crystal, symmetry, case, method, remark, result, expt.
stannous oxide, "Cmc21, no. 36", P = 2 GPa, HSE06@PBE, -, calculated Eg (direct) 2.182 eV, SnO (P4/nmm) at ambient pressure: smallest direct gap = 2.27 eV
FeZn13, C2/m, -, r2SCAN, -, N(E) within ~0.4 eV of EF 0.277 states/eV per atom, -
ordered Cd0.8Zn0.2Te, "Imm2, no. 44", biaxially strained by -4.5% in the (001) plane, PBE, -, directional harmonic mean hole mass ⟨1/mh*⟩⁻¹ 0.140 m_e; E_strain 19.90 meV/atom; direction-averaged in-plane stress σip (positive for tension) -2.116 GPa, -
TaNb2N3, "C2/m, no. 12", -, PET-MAD-S 1.6 (machine-learned potential), -, volume 10.8 Å³/atom, -
ordered Zr0.25Ti1.75N, "Amm2, no. 38", "ε_[001] = -1%, uniaxial", GFN1-xTB (tight binding), -, volume 12.4 Å³/atom, -
HfTiVN3, C2/c, -, PET-OMat-S (machine-learned potential), -, highest Γ-point phonon frequency of the simulation cell 713.0 cm-1; energy relative to the ordered Imm2 structure -0.655 meV/atom, -
corundum-type In2O3, R-3c, "+2% biaxial strain in the (11-20) plane, other dimensions held", PBEsol, doubtful, E_strain 10.30 meV/atom, -
titanium orthosilicate, "F-43m, no. 216", P = 1.5 GPa, PBEsol, without LO-TO splitting, top zone-centre optical mode 1091 cm-1, -
ordered WS0.5Se1.5, "P3m1, no. 156", -, GW (G0W0@PBE), "doubtful: the k-points may have missed a band edge, or a crossing of bands", calculated Eg 1.26 eV, -
ordered Si0.5Ge0.5, "Cm, no. 8", biaxially strained by -2% in the (010) plane, PBEsol, doubtful: the gap is so narrow that the bands may be crossed or inverted, calculated Eg 0.11 eV, "Si0.5Ge0.5 (alloy, amorphous): optical gap = 1.43 eV (film, hydrogenated a-Si,Ge:H, about 50 at.% Ge, magnetron sputtered, Tauc plot)"
MnNa2Cl4, "Pbam, no. 55", "ε_[001] = +1.5%, uniaxial", SevenNet-l3i5 (machine-learned potential), -, volume 23.3 Å³/atom, unstrained MnNa2Cl4 (Pbam): volume = 22.66 Å³/atom (diffraction)
hcp Rh, P63/mmc, at 6 GPa, LDA, -, N(E) within ~0.2 eV of EF 1.513 states/eV per atom; mean Fermi velocity ⟨vF⟩ 4.131 10⁵ m/s, -
lutetium nickel borocarbide, "I4/mmm, no. 139", biaxially strained by -0.5% in the (110) plane, PBE, -, volume 10.5 Å³/atom, -
NbVO4, "P21/c, no. 14", NSP calculation, PBEsol, doubtful: it includes the strain energy of another functional's geometry, ΔE with respect to the FM-initialized state 226.4 meV per V atom, -
BiAlPd4Y4, "P4/m, no. 83", "ε_[100] = -1.5%, uniaxial", PBE, -, N(E) within ~0.2 eV of EF 0.574 states/eV per atom; uniaxial tensile stress (negative in compression) -1.220 GPa, -
Na2KS3, Amm2, -, PBE, -, lattice constant a 5.636 Å; b-axis length 13.71 Å; length of lattice vector c 8.015 Å; ρ_calc 1.944 g/cc; ⟨dNN⟩ 2.563 Å, -
Zn3Cd3Se2Te4, "P3m1, no. 156", -, Stillinger-Weber (force field), -, volume 28.9 Å³/atom, -
Pd2CoNiGe2, P-6m2, -, optB86b-vdW, doubtful: it includes the strain energy of another functional's geometry, E_form -0.29 eV per atom, -
beta-gallium(III) nitride, -, -, PBE, -, average high-frequency dielectric constant 5.915, "electronic permittivity = 5.35 (zinc blende, single crystal, 300 K)"
hafnium monosilicide, "Fm-3m, no. 225", -, PBEsol, doubtful, mean Fermi velocity ⟨vF⟩ 4.170 10⁵ m/s, -
ordered Al0.25Ga0.75Te0.375Se0.375S0.25, "Pm, no. 6", P = 4.5 GPa, PBE+D3(BJ), -, me* 0.49 m_e, -
lithium calcium orthosilicate, "P-3m1, no. 164", -, LDA, -, N(E) within ~0.2 eV of EF 0.101 states/eV per atom, -
ordered In0.4Ga0.6Sb, "Imm2, no. 44", "ε_[100] = -3.6%, uniaxial", PET-MAD-S 1.6 (machine-learned potential), -, volume 30.7 Å³/atom, -
ordered PtGe0.5Si0.5, "Pmc21, no. 26", -, MACE-MPA-0 (machine-learned potential), -, E_form -0.57 eV per atom, -
CrTi2N3, "P-3m1, no. 164", -, PBEsol, -, E_form -1.49 eV per atom, -
cubic perovskite NbSrO3, "Pm-3m, no. 221", "uniaxial ε_[001] = +2%, ε⊥ = 0", revTPSS, doubtful, N(E) within ~0.2 eV of EF 0.241 states/eV per atom, -
KSn2AsBr2, P-6m2, -, SevenNet-l3i5 (machine-learned potential), -, bulk modulus B 24 GPa, -
HfZr3O8, P-4m2, -1.5% biaxial strain in the (001) plane, PBEsol, -, E_strain 9.679 meV/atom; direction-averaged in-plane stress σip (positive for tension) -9.138 GPa, -
GaBAsSb, R3m, -, PBEsol, -, directional harmonic mean hole mass ⟨1/mh*⟩⁻¹ 0.148 m_e, -
half-Heusler IrMnSb, F-43m, -2.4% uniaxial strain along [001], revPBE, -, magnetic moment per atom 1.02 μB per atom, "unstrained IrMnSb (C1_b half-Heusler, F-43m): saturation moment per atom = 1.27 μB"
GaZn2AgS4, "Pmn21, no. 31", -, PBEsol, -, me* 0.15 m_e, -
ordered In0.5Ga0.5Se, -, 2D sheet, LDA, -, average in-plane Young's modulus Y2D 59.80 N/m, -